First-principles data

1. Mg5ZnO6 (P-6m2), neutral O vacancy (site 2 of 4), 36-atom cell: revTPSS calculated largest gap near E_F 1.377 eV, calculated energy of the lowest unoccupied state relative to the highest occupied state 0.813 eV
2. BiSbSTe2 (Pm): DFT-LDA (remark: without LO-TO splitting) highest Γ-point phonon frequency 227 cm⁻¹
3. Pd(110) slab (Fm-3m, #225), 11.1 Å thick film: DFT-LDA density of states N(E) averaged over approximately E_F ± 0.2 eV 2.342 states/eV per atom
4. wurtzite MgO (P63mc), neutral O interstitial, 36-atom cell, Mg-rich: PW91 (remark: doubtful: it includes the strain energy of another functional's geometry) E_form 6.8 eV
5. SnSSe (P63mc, #186): PET-MAD-S 1.6+D3(BJ) (machine-learned potential) mean atomic volume 24 Å³/atom
6. HgIn (R-3m): DFT (PBE) lattice parameter along the a axis 3.679 Å, lattice constant c 13.96 Å [experiment: a = 3.592, c = 13.072 Å (diffraction)]
7. Re-Fe compound ReFe3 (P63/mmc, #194): DFT (PBEsol) mean atomic volume 11 Å³/atom
8. LuNiP (F-43m), neutral Lu vacancy, 24-atom cell, from the pure elements: MACE-MPA-0 (machine-learned potential) E_form 0.5 eV